Simulation summary

SevenNet-l3i5 (machine-learned potential) predicts that YHfZr intermetallic (P3m1, #156) has a bulk modulus of 75 GPa.
r²SCAN predicts that Sr2Ru2NiIrAs4 (C222, #21) (under biaxial strain of -3.6% in the (010) plane) has a longest distance from Ru to its first shell of neighbours of 2.398 Å and a strain normal to the (010) plane of 4.727 %.
r²SCAN predicts that Mg2NiPd intermetallic (Fm-3m, #225) (remark: without LO-TO splitting) has a highest zone-center phonon of 311 cm-1.
SevenNet-0 (machine-learned potential) gives SrNb2Se6 (strontium niobium selenide) (C2/m, #12) a shear modulus (Hill average) of 11.06 GPa, a Young's modulus (Hill average) of 30.23 GPa, a Poisson's ratio (Hill average) of 0.367, a longitudinal speed of sound in a polycrystal of 3.391 km/s, a transverse speed of sound in a polycrystal of 1.554 km/s and an elastic Debye temperature of 167.6 K.
PBEsol predicts that MgCd3STe3 (Amm2, #38) (at the lattice parameters of MgZn3STe3) has a theoretical band gap of 0.9 eV.
HSE12s predicts that PdPtIn2 intermetallic (Fm-3m, #225) has a theoretical band gap of 0.0 eV.
r²SCAN gives AlSc2Ga2N5 (R-3m) an electron effective mass of 0.49 m_e.
r²SCAN gives Be2CdHgS4 (beryllium cadmium mercury sulfide) (I-4, #82) (remark: without LO-TO splitting) a highest zone-center phonon of 527 cm-1.
r²SCAN predicts that Ba2CaAu intermetallic (P4/mmm, #123) has a resistivity times mean free path, ρλ (in the basal plane) of 18.32 10⁻¹⁶ Ω m² and a resistivity times mean free path, ρλ (along c) of 25.32 10⁻¹⁶ Ω m².
Measurements on V2O5 (Pmmn) find a volume of 12.80 Å³/atom (292 K, diffraction). BEEF-vdW predicts that B-V2O5 (C2/c, #15) has a volume of 11 Å³/atom.
Experiment gives unstrained LaNi2P2 (I4/mmm) a volume of 15.47 Å³/atom (diffraction). PET-MAD-S 1.6 (machine-learned potential) predicts that LaNi2P2 (I4/mmm) (+2% biaxial strain in the (001) plane) (remark: doubtful: it relaxed to a cell whose proportions differ from the given one's by over 8%) has a volume of 16 Å³/atom.
PBEsol gives cristobalite-type PNO (I212121, #24) (under uniaxial strain of -1.6% in the [100] direction) an energy relative to the unstrained cell of 0.915 meV/atom and a uniaxial stress, positive in tension of -1.454 GPa.